Compound & Symmetry & Case & Theory & Result & experimental value \\
\hline
K2CaZrSe4 & C2/m & gap: HSE06 & the Bethe-Salpeter equation (on r2SCAN's bands, from HSE06's gap) & first bright exciton energy (based on the HSE06 gap) 1.32 eV & - \\
CAS2 & P4$_{2}$nm & - & r²SCAN & mean atomic volume 13.8 Å^3/atom & CaAl2Si2O8 (P-1): volume 12.85 Å³/atom (diffraction) \\
bismuth(III) fluoride & Ama2 & - & r²SCAN & mean atomic volume 14.0 Å^3/atom & BiF3 (Fm-3m): volume 12.09 Å³/atom (295 K, diffraction) \\
PNH$_{3}$Cl$_{3}$ & P2$_{1}$/m & spin-unpolarized & r2SCAN+D4 & computed direct band gap 3.41 eV & - \\
UPt2Si2 & P4/nmm & - & PBEsol & magnetic moment 0.00 μ_B/atom & - \\
PSBr$_{3}$ & Pnma & - & r2SCAN+D4 & enthalpy of formation -0.36 eV atom⁻¹ & - \\
Na$_{5}$Ni$_{2}$Sn$_{5}$As$_{6}$ & P3m1 & - & PBEsol & mean atomic volume 23.6 Å^3/atom & - \\
Li2MgSi & F-43m & - & r²SCAN & mean atomic volume 16.1 Å^3/atom & - \\
Ta$_{3}$RhC$_{2}$ & P6$_{3}$/mmc & - & r²SCAN & computed bandgap energy 0.00 eV & - \\
He2NiFeF6 & P4/mmm & - & r2SCAN+U & density 3.57 g/cc; formation energy with respect to competing phases 65 meV atom⁻¹; density of states at the Fermi level 0.10 per eV per atom & - \\
caesium magnesium fluoride & P6$_{3}$/mmc & - & r²SCAN & enthalpy of formation -3.48 eV atom⁻¹ & - \\
CsNi2As2 & C2/c & - & r²SCAN & density 5.76 g/cc; formation energy with respect to competing phases 7 meV atom⁻¹; E$_{coh}$ 3.61 eV atom⁻¹; density of states at the Fermi level 0.41 per eV per atom & - \\
SrRh3Pt2 & P6/mmm & - & r²SCAN & mean atomic volume 17.9 Å^3/atom & - \\
Rb$_{3}$MnO$_{3}$ & P-1 & - & r²SCAN & mean atomic volume 20.2 Å^3/atom & - \\
HfMo$_{4}$Ge$_{3}$ & Ima2 & - & PBE & density 10.17 g/cc; formation energy with respect to competing phases 56 meV atom⁻¹; E$_{coh}$ 5.59 eV atom⁻¹; density of states at the Fermi level 0.58 per eV per atom & - \\
Rb$_{2}$MnOsH$_{6}$ & P-3m1 & - & r2SCAN+rVV10 & density 4.43 g/cc; formation energy with respect to competing phases 2 meV atom⁻¹; E$_{coh}$ 3.04 eV atom⁻¹ & - \\
LaRh5 & P6/mmm & - & r²SCAN & density 10.48 g/cc; formation energy with respect to competing phases 37 meV atom⁻¹; E$_{coh}$ 5.52 eV atom⁻¹; density of states at the Fermi level 1.15 per eV per atom & - \\
UMo$_{4}$Ir$_{15}$ & R-3m & - & LDA & TDDFT reflectance at 58.4 nm 32.6 %; TDDFT reflectance at 30.4 nm 3.05 %; 1/α at 58.4 nm (TDDFT) 4.0 nm; 1/α at 30.4 nm (TDDFT) 9.5 nm & - \\
RbNa$_{2}$ScF$_{6}$ & R3 & - & HSE06 & computed direct band gap 9.02 eV & - \\
Bi$_{2}$Th$_{5}$S$_{13}$ & P-3m1 & - & r2SCAN+rVV10 & mean atomic volume 29.0 Å^3/atom & - \\
diboron trioxide & P4$_{1}$2$_{1}$2 & - & HSE06 & mean atomic volume 12.8 Å^3/atom & B2O3 (P3121): volume 9.05 Å³/atom (diffraction) \\
rhombohedral perovskite BiAlO$_{3}$ & - & - & r²SCAN & density 8.47 g/cc; formation energy with respect to competing phases 53 meV atom⁻¹; E$_{coh}$ 5.14 eV atom⁻¹ & density 8.201 g/cm³ (perovskite, from unit-cell volume) \\
MgMn(HF$_{2}$)$_{2}$F$_{2}$ & P4/mnc & - & PBE0 & magnetic moment 0.00 μ_B/atom & - \\
KTiBr3 & P63/mmc & - & r2SCAN+rVV10 & mean atomic volume 29.1 Å^3/atom & - \\